Calculated properties

With DFT-r2SCAN, we obtain for BaBiSbZn [I4/mmm, #139] an incompressibility of 39 GPa. With DFT-r2SCAN, we obtain for Zn substituting for B in Ga2BP3 [Cm] (1 in 6) a unit cell dimension a of 6.357 Å, a cell length b of 10.99 Å, a c-axis lattice parameter of 6.393 Å, a ⟨d⟩ from the doped site to its 4 NNs of 2.330 Å and a relative change in volume per atom of 2.460 %. Calculations on GeO₄Zn₂ [R-3, #148] with DFT-PBEsol yield a static dielectric constant of 8.6. Experiment gives it a static permittivity of 7.02 (polycrystal, infrared dispersion analysis). Calculations on GeO₄Si [P-42₁m, #113] with DFT (LDA) (remark: doubtful: it includes the strain energy of another functional's geometry) yield an enthalpy of formation of -2.53 eV atom⁻¹. With DFT-PBEsol, we obtain for a thin (110)-oriented layer of CoCuNiTi (thickness ≈ 8 Å, Ag substituted for the outermost Cu) a WF of 4.72 eV. Calculations on the (110) face of Cu₂GaZr [Fm-3m, #225] (film thickness 4.3 Å) with DFT-HSE06 yield a WF of 4.05 eV. Calculations on BaNb₄O₆ [P4/mmm, #123] with DFT-r2SCAN yield a unit cell dimension a of 4.193 Å and a c-axis lattice parameter of 8.211 Å. When it is measured, a = 4.182, c = 8.213 Å (X-ray diffraction). With PBEsol+DMFT, we obtain for Nb₃S₄ [P6₃/m, #176] a maximum PM-phase persistent d-shell moment of 0.109 Bohr magnetons and a highest instantaneous on-site magnetic moment of the d electrons of 1.658 Bohr magnetons. Calculations on a Li substitutional on Si in Fe₂MnSi [Fm-3m, #225] (1 in every 8 substituted) with vdW-DF2 yield a N(E) within ~0.4 eV of E_F of 0.810 states/eV per atom, a spin polarization P close to the Fermi level of 81.65 %, a net magnetic moment of the simulation cell (spin only) of 21 Bohr magnetons and a highest spin magnetic moment among all atomic sites of 2.232 Bohr magnetons. With DFT-PBEsol, we obtain for the (100) face of Ni₂Sb₂Sr [P4/nmm, #129] (film thickness 6.7 Å) a surface energy γ of 0.87 J m-2. With DFT-PBEsol, we obtain for GaIrRhZn [F-43m, #216] an incompressibility of 229 GPa. Calculations on the (10-11) face of Co₂Sb₃ [R-3c, #167] (film thickness 10.5 Å) with HISS yield a WF of 4.74 eV. With DFT-r2SCAN, we obtain for Y2Au [Pnma] a unit cell dimension a of 7.150 Å, a cell length b of 4.974 Å and a c-axis lattice parameter of 8.919 Å. When Y2Au (Pnma) is measured, a = 7.115, b = 4.933, c = 8.908 Å (293 K, diffraction, on the paper's own axes). With DFT-HSE06, we obtain for Ag₄Sr₉YZn₂ [Cm, #8] (far configuration) a N(E) within ~0.4 eV of E_F of 0.699 states/eV per atom. With PET-MAD-S 1.6 (machine-learned potential), we obtain for AuPt₂Sr₆ [P-31m, #162] an enthalpy of formation of -0.66 eV atom⁻¹. Calculations on a neutral Cu antisite on the Al site in AlCu₂GaTe₄ [I-42m, #121] (32-atom supercell, referenced to the pure elements) with r²SCAN+D4 (remark: doubtful) yield a formation enthalpy of 1.13 eV.